Computed values

BaPbTi2O6 (space group Pmm2) was studied in DFT-PBEsol (remark: doubtful), where its CBM effective mass equals 0.67 m0.
diindium trioxide (In2O3) (space group C2/m) ((100) plane strained biaxially by +1%) was studied in DFT-PBEsol, where its volume equals 13.4 A^3/atom. Experimentally, unstrained In2O3 (R-3c) has a volume of 12.61 Å³/atom (diffraction).
Within DFT-PBEsol, K2NiO2 (space group I4/mmm) (-3.6% (001) biaxial strain, out-of-plane dimension fixed) is found to have a calculated bandgap energy of 0.52 eV.
Within TPSS, AlVC2 (space group P3m1) (+2% (0001) biaxial strain, out-of-plane dimension fixed) is found to have a mean density of states in a window of roughly ±0.2 eV centred on E_F of 0.230 states/eV per atom.
Within PBE+D3(BJ), ordered Hf0.5Ti0.5S2 (space group P-3m1) is found to have a volume of 19.9 A^3/atom.
Mn2NiGaN (space group P4/mmm) was studied in DFT (LDA), where its volume equals 10.3 A^3/atom.
Mg2Mn3AlSe8 (space group R-3m) was studied in DFT-PBEsol, where its lattice constant a equals 7.563 Å, its c lattice constant equals 18.56 Å, its ρ equals 4.727 g/cc, its nearest-neighbor distance averaged over all atoms equals 2.543 Å, its distance from manganese to the closest atom in its first coordination shell equals 2.550 Å and its maximum first-shell bond length around manganese equals 2.556 Å.
Within DFT-PBEsol, ordered Hf0.5Zr0.5O2 (space group P2_1/c) is found to have a total energy with respect to the P21 structure of 64.78 meV per atom.
strontium hydride fluoride (SrHF) (space group F-43m) ((001) plane strained biaxially by +1.5%) was studied in DFT-PBEsol (remark: without LO-TO splitting), where its top zone-centre optical mode equals 826 cm^-1.
TaTi3Si8 (space group Pmm2) was studied in PBE+SOC, where its mean density of states in a window of roughly ±0.4 eV centred on E_F equals 0.335 states/eV per atom.
Within PBE+D3(BJ), CdInAlO4 (space group R3m) ((0001) plane strained biaxially by +1.5%) is found to have a calculated bandgap energy of 1.11 eV.
Within PET-OMat-S (machine-learned potential), SrFeNO2 (space group P4/mmm) is found to have a min. optical phonon freq. at Γ (imag. as negative) of 123.9 cm^-1.
Within MACE-MPA-0 (machine-learned potential), Nb12Pt2AgAl (space group P2/m) is found to have a volume of 17.7 A^3/atom.
Within DFT-PBE, Pb4SSeTe2 (space group Pmm2) ((001) plane strained biaxially by -0.8%) (remark: doubtful: the result may have an error that comes from the set-up or the analysis) is found to have a CBM effective mass of 0.15 m0.
AgNi2SbO4 (space group P4/nmm) was studied in PBE+U, where its magnetic moment equals 0.50 μB per atom.
Mn2Fe2Co10NiPd (space group I4/mmm) ((001) plane strained biaxially by -1%) was studied in DFT-PBEsol, where its out-of-plane strain ε_⊥ for the (001) orientation equals 1.094 %.
Within DFT (LDA), trigonal elemental selenium (space group P3_221) ((0001) plane strained biaxially by +0.8%) is found to have a calculated lowest direct band-gap energy E_dir of 0.391 eV. When unstrained Se (P3221) is measured, the smallest direct gap is 1.95 eV (at an unstated temperature).
NiSi2 (space group Fm-3m) was studied in DFT-PBEsol (remark: without LO-TO splitting), where its top zone-centre optical mode equals 330 cm^-1.
Within DFT-PBE, CoPtNi2Al4 (space group I4/mmm) ((001) plane strained biaxially by -1.5%) is found to have a lattice constant a of 5.845 Å, a c lattice constant of 5.943 Å, a ρ of 7.840 g/cc, a nearest-neighbor distance averaged over all atoms of 2.545 Å, a distance from cobalt to the closest atom in its first coordination shell of 2.545 Å and a maximum first-shell bond length around cobalt of 2.545 Å.
Within GFN1-xTB (tight binding), ordered Ge0.2Si0.8C (space group Imm2) is found to have a CBM effective mass of 0.40 m0.
Within PBE+U, Li2BiNbO6 (space group R-3) is found to have a CBM effective mass of 0.77 m0.
Within LDA+SOC, ordered Sn0.5Ge0.5 (space group P6_3/mmc) (remark: doubtful: it includes the strain energy of another functional's geometry) is found to have an E_f of 0.15 eV per atom.
Within DFT-PBEsol, WRu (space group R-3m) is found to have a mean density of states in a window of roughly ±0.2 eV centred on E_F of 0.917 states/eV per atom and an average Fermi velocity of 5.720 10⁵ m/s.
wurtzite CuCl (space group P63mc) was studied in PBE+D3(BJ) (remark: doubtful: the result may have an error that comes from the set-up or the analysis), where its Voigt–Reuss–Hill shear modulus equals 8.57 GPa, its modulus of elasticity (Hill average) equals 24.20 GPa, its elastic tensor component C11 equals 49.99 GPa, its elastic tensor component C12 equals 35.64 GPa, its elastic tensor component C13 equals 43.27 GPa and its elastic tensor component C33 equals 85.33 GPa. In the lab, CuCl (F-43m) shows a shear modulus of 8.9 GPa and a Young's modulus of 24.8 GPa.
Within DFT (LDA), diantimony triselenide (Sb2Se3) (space group Pnma) (remark: doubtful: the k-points may have missed a band edge, or a crossing of bands) is found to have a CBM effective mass of 0.49 m0. Experiment gives it an electron mass of 2.2 m_e.
Ni2TiO4 (space group Fd-3m) was studied in PET-OMat-S (machine-learned potential), where its volume equals 10.6 A^3/atom.
YTaO4 (space group P4/nbm) was studied in DFT (LDA) (remark: doubtful: it includes the strain energy of another functional's geometry), where its E_f equals -3.66 eV per atom. Experimentally, YTaO4 (M' monoclinic, P2/c) has a formation enthalpy of -2067 kJ/mol (powder, 298 K, oxide melt solution calorimetry with literature oxide enthalpies).
Within vdW-DF-cx, ordered Ge0.25Si0.75O2 (space group Pmmm) ((001) plane strained biaxially by +0.8%) is found to have a volume of 8.5 A^3/atom.
Within DFT-PBEsol, Co2Ag3Cu (space group P2/m) (+2.25% shear deformation between [100] and [010]) is found to have a magnetic moment of 0.56 μB per atom.
HfNb3Si3Ge (space group Pm) (uniaxially strained by -0.5% along [010]) was studied in DFT-PBEsol, where its volume equals 15.9 A^3/atom.
Within DFT-PBE, ordered Hg0.5Zn0.5Te (space group P-4m2) ((110) plane strained biaxially by -1.5%) (remark: without LO-TO splitting) is found to have a top zone-centre optical mode of 162 cm^-1.
Within PBE+U, Cs2RbCo2F9 (space group P6_3/mmc) is found to have a lattice constant a of 6.293 Å and a c lattice constant of 15.10 Å.